Formula; Symmetry; Case; Method; Calculated E_gap [eV]; experiment
InGaP2; P3m1; (11-20) surface, 4.0 Å film; hybrid DFT (HSE06); 2.67; bulk Ga0.5In0.5P (alloy, F-43m): band gap = 1.85 eV (direct)
vacancy-ordered double perovskite Cs2SnCl6(1 1 0) slab; -; thickness t = 3.7 Å; HSE06@PBE; 4.54; bulk Cs2SnCl6 (Fm-3m): optical gap = 4.39 eV (powder, UV-vis absorption edge)
WMo2S6; No. 8; -; PBE+D3(BJ); 0.82; -
AgCuZn2; P4/mmm; (110) surface, 4.3 Å film; DFT-PBE; 0.00; -
Mg3Zn2O5; -; (100) film, about 13 Å thick ({211} on the underlying cubic axes), with Cu for the outermost Zn; DFT-PBEsol; 0.00; -
thortveitite-type Y2Si2O7(1 1 0) slab; -; thickness t = 10.7 Å; HSE03; 5.57; -
HfTiGeSi3; C2; -; DFT-PBEsol; 0.00; -
Nb6BC3; No. 38; -; DFT (r2SCAN); 0.00; -